First-principles data

[DFT-PBE] Ga2Cu (P4/mmm): crystallographic density Dx = 6.548 g/cm³, mean nearest-neighbor separation = 2.557 Å, length of lattice vector a = 4.200 Å, c lattice constant = 2.919 Å, mean Ga-site bond distance (CN = 4) = 2.557 Å; vs experiment: a = 2.83, c = 5.839 Å (diffraction)
[PBE+U] SrCu3Mn4O12 (Im-3): calculated lowest unoccupied minus highest occupied band energy on the Brillouin-zone sampling grid (can exceed the band gap, 0 if smaller than 0.1 eV) = 0.00 eV
[DFT-r2SCAN] lanthanum ruthenium cadmium boride LaRu2Cd2B (P4/mmm), +4.5% biaxial strain in the (001) plane: volume per atom = 19.3 Å3/atom
[DFT-PBE] manganese aluminum niobium sulfide Mn2AlNbS6 (R3): magnetization M = 0.60 Bohr magnetons per atom
[DFT-PBE] Sc2GaAlN4 (R3m): second-order elastic constant C13 = 84.13 GPa, second-order elastic constant C33 = 461.4 GPa, second-order elastic constant C44 = 108.3 GPa, ν (Hill average) = 0.247, aggregate compressional wave velocity VP = 8.813 km s⁻¹, transverse sound velocity vt of the polycrystalline aggregate = 5.108 km s⁻¹
[DFT-PBEsol] Ge1 Si11 (Cm) (remark: doubtful: the gap is so narrow that the bands may be inverted): hole conductivity effective mass (directional harmonic mean) = 0.248 m0
[PET-OMat-S (machine-learned potential)] TaNbP2 (Pmm2), -0.5% uniaxial strain along [100]: volume per atom = 16.0 Å3/atom
[DFT-PBEsol] titanium niobium aluminum carbide TiNbAlC (P-6m2), -1% biaxial strain in the (0001) plane: out-of-plane strain normal to (0001) = 0.650 %
[DFT (LDA)] PdMn (P4/mmm) (remark: doubtful: the run may have ended in a false, metastable or unconverged electronic or spin state): N(E) within ~0.4 eV of EF = 0.729 states/eV per atom, max. atomic spin moment ms = 3.254 μ_B; vs experiment: PdMn (CuAuI type, P4/mmm): ordered moment 4.4 μB (for Mn, 298 K, neutron diffraction)
[DFT-PBE] strontium silver silicide SrAgSi3 (I4mm): N(E) within ~0.2 eV of EF = 0.234 states/eV per atom
[HSE06@PBE] ordered Al1.5Ga0.5O3 (R3): calculated direct band gap = 6.761 eV; vs experiment: Al1.5Ga0.5O3 (alloy, R-3c): band gap 7.88 eV (film, XPS energy-loss onset)
[DFT-r2SCAN] Cu1 Ga1 S1 Se1 (Pmm2): hole conductivity effective mass (directional harmonic mean) = 0.277 m0